Calculated properties

[PBE] S2TaTe2Ti, freestanding sheet, +2% biaxial strain in its plane: N(E) within ~0.2 eV of EF = 0.595 states/eV per atom
[WC] FeBi2Se4, sheet: total magnetic moment per atom = 0.6 μB per atom
[r2SCAN] C4HfNbTa2 in P2/m, monoclinic: shortest bond length from Hf to its first coordination sphere = 2.276 angstrom, longest Hf–X distance (X = first-shell neighbor) = 2.280 angstrom
[GW (G0W0 from PBE)] MgGeN2 in P3m1, at 8 GPa: calculated electronic band gap = 1.7 eV; vs experiment: MgGeN2 (Pna21): band gap = 4.28 eV (film, optical transmittance)